Q: What does r²SCAN+rVV10 give for a 2D sheet of VWSe2Te2?
A: The D(E) averaged from about 0.2 eV below to about 0.2 eV above EF is 0.456 states/eV per atom.

Task: estimate the PBE+D3(BJ) result for demicheleite-(Br) (BiSBr) [Pnma] (-3% biaxial strain in the (100) plane).
Answer: lattice parameter a 8.359 Å, b 3.933 Å, c lattice constant 9.436 Å, volumetric mass density 6.872 g/cm3, average nearest-neighbor distance 2.766 Å and minimum first-shell coordination distance d_min of Bi 2.640 Å
Measurements on BiSBr (Pnma) find a = 8.02, b = 4.01, c = 9.7 Å (diffraction, on the paper's own axes). Measurements on unstrained BiSBr (Pnma) find a density of 6.83 g/cm³ (298 K, X-ray).

Q: What does r2SCAN meta-GGA give for W3MoO12 [Cm] (+2.4% uniaxial strain along [100]) (remark: doubtful)?
A: The me* is 0.49 m₀.

Q: What does PET-OMAD-S (machine-learned potential) give for Zn9ScLu2 [P-3m1]?
A: The ΔEf is -0.2 eV atom⁻¹.

Task: estimate the SevenNet-l3i5 (machine-learned potential) result for ordered Sn0.5Ge0.25Si0.25O2 [Pmmm].
Answer: softest optical mode frequency at q = 0 (negative if unstable) 107.4 1/cm

Q: What does GFN1-xTB (tight binding) give for WSe3 [P-421m] (-1.6% biaxial strain in the (001) plane) (remark: doubtful: it relaxed to a cell whose proportions differ from the given one's by over 8%)?
A: The volume per atom is 32 Å³ per atom.

Task: estimate the r2SCAN meta-GGA result for a sheet of TiPtS2Se2 (on the lattice of SnPtS2Se2) (remark: doubtful).
Answer: ionisation energy 6.1 eV

Task: estimate the DFT (PBE) result for ordered Hf0.25Ti0.75N [P4/mmm] (+1% biaxial strain in the (001) plane).
Answer: D(E) averaged from about 0.2 eV below to about 0.2 eV above EF 0.432 states/eV per atom, E(ε) − E(0) 3.760 meV/atom and mean biaxial stress (tension positive) 6.065 GPa

Q: What does DFT (PBE) give for TiAl2SrO6 [Imm2]?
A: The volume per atom is 10 Å³ per atom.

Q: What does DFT (PBE) give for Li2Na2OS [R-3m] (remark: doubtful)?
A: The softest optical mode frequency at q = 0 (negative if unstable) is -204.8 1/cm.

Q: What does DFT (PBE) give for ordered W0.75Mo0.25Ge0.5Si1.5 [C2/m] (-2% biaxial strain in the (100) plane)?
A: The D(E) averaged from about 0.4 eV below to about 0.4 eV above EF is 0.166 states/eV per atom, the E(ε) − E(0) is 18.23 meV/atom and the mean biaxial stress (tension positive) is -10.64 GPa.

Task: estimate the DFT (PBE) result for Hf2Pb3O7 [I4/mmm].
Answer: hole effective mass mh* harmonically averaged over directions 0.549 m₀

Q: What does DFT-LDA give for CdSn3S2Se2 [R-3m] (-0.5% biaxial strain in the (0001) plane)?
A: The volume per atom is 23 Å³ per atom.

Task: estimate the GLLB-SC result for MgScS2I [I-4m2] (-0.75% biaxial strain in the (001) plane).
Answer: calculated minimum direct energy gap 4.216 eV

Task: estimate the PBE+D3(BJ) result for ZnSe [P4/nmm] (+1.5% biaxial strain in the (001) plane).
Answer: lattice parameter a 4.133 Å, c lattice constant 5.066 Å, volumetric mass density 5.538 g/cm3, average nearest-neighbor distance 2.526 Å, minimum first-shell coordination distance d_min of Zn 2.526 Å and first-shell Zn bond distance (max.) 2.526 Å
As measured, unstrained ZnSe (phase not stated) has a density of 5.28 g/cm³ (4 K).

Q: What does DFT (PBEsol) give for NiIrSi4 [R-3m] (at 2 GPa)?
A: The volume per atom is 14 Å³ per atom.

Task: estimate the DFT (PBEsol) result for ThCr2Si2-type Pd2BaAs2 (+2.4% biaxial strain in the (001) plane).
Answer: D(E) averaged from about 0.2 eV below to about 0.2 eV above EF 0.435 states/eV per atom, E(ε) − E(0) 9.167 meV/atom and mean biaxial stress (tension positive) 2.915 GPa

Q: What does DFT (PBEsol) give for Al2GaScO6 [R3] (+1% uniaxial strain along [0001])?
A: The E(ε) − E(0) is 0.731 meV/atom and the uniaxial tensile stress (negative in compression) is 2.774 GPa.

Task: estimate the HSE06 hybrid DFT result for TiSc2SrO6 [R32].
Answer: calculated bandgap 3.6 eV

Task: estimate the LDA+U result for CrCuP2S6 [C2].
Answer: maximum spin magnetic moment on a single atom 2.916 Bohr magnetons

Q: What does DFT (PBE) give for ordered Cu2Sb0.25As0.75 [Amm2] (+1% biaxial strain in the (010) plane, other dimensions held)?
A: The D(E) averaged from about 0.4 eV below to about 0.4 eV above EF is 0.339 states/eV per atom, the E(ε) − E(0) is 2.034 meV/atom and the mean biaxial stress (tension positive) is 2.264 GPa.

Task: estimate the PET-OMAD-S (machine-learned potential) result for ordered Ga0.5Al0.5Sb [Cm] (+1% biaxial strain in the (001) plane).
Answer: volume per atom 23 Å³ per atom

Q: What does DFT (PBEsol) give for ordered Al0.5Ga0.5BN2 [Amm2] (+2% uniaxial strain along [001])?
A: The static εr is 10.

Q: What does DFT (PBE) give for a sheet of NbMoTe4?
A: The vacuum work function is 4.8 eV.